rhombohedral TaZrCN (R3m, rhombohedral) by DFT (PBEsol) => ΔEf -1.25 eV per atom
CrGaS2Cl2, sheet, on the lattice of CrGaS2Br2 by HSE06 hybrid DFT => theoretical Eg 1.76 eV
monoclinic ordered In0.5Ga0.5S0.5Te0.5 (Pm, monoclinic), biaxially strained by +2.4% in the (001) plane by DFT (PBE) (remark: doubtful) => harmonic average of the effective mass of holes over crystal directions 1.029 m₀
MgGa2O4 (I4/mmm) by r2SCAN meta-GGA (remark: doubtful) => N(E) within ~0.2 eV of EF 0.141 states/eV per atom
monoclinic In2Hf2O7 (C2/m, monoclinic), under 6 GPa pressure by DFT (PBEsol) => mean atomic volume 12.0 Å^3/atom
spinel HgCr2S4 by r2SCAN meta-GGA => highest spin moment of any atom 3.032 Bohr magnetons [experiment: ordered moment = 2.7 μB (for Cr, 1.5 K, neutron powder diffraction)]
vacancy-ordered double perovskite Cs2SnCl6 (Fm-3m), +1% biaxial strain in the (001) plane by DFT (PBEsol) => theoretical minimum vertical band gap 2.261 eV [experiment: unstrained Cs2SnCl6 (vacancy-ordered double perovskite, Fm-3m): band gap = 3.9 eV]
Ge2ZrTiO6 (I4mm) by DFT (PBE) (remark: doubtful: it includes the strain energy of another functional's geometry) => ΔEf -2.19 eV per atom
orthorhombic Hf2ZrNbO8 (Amm2, orthorhombic), -0.75% axial strain in the [100] direction by DFT (PBEsol) => cell parameter a 3.533 Å, unit-cell edge length b 7.157 Å, lattice constant c 10.21 Å, ρ_calc 8.604 g/cm3, average nearest-neighbour interatomic distance 2.055 Å, smallest first-neighbour distance of zirconium 2.070 Å
tetragonal WCo3PtFe3 (P-4m2, tetragonal) by MACE-MPA-0 (machine-learned potential) => elastic constant C44 121.5 GPa, Poisson's ratio (Hill) 0.319
B2 MnNi by MEAM (force field) (remark: not the ground state) => mean atomic volume 11.7 Å^3/atom [experiment: volume = 13.23 Å³/atom (diffraction)]
monoclinic ordered Sn0.5Ge1.5SiN4 (Pm, monoclinic), biaxially strained by +3.6% in the (001) plane by r2SCAN meta-GGA (remark: doubtful: the cell may not be fully relaxed) => average nearest-neighbour interatomic distance 1.810 Å, smallest first-neighbour distance of tin 1.950 Å, longest Sn–neighbour distance in the first coordination sphere 2.009 Å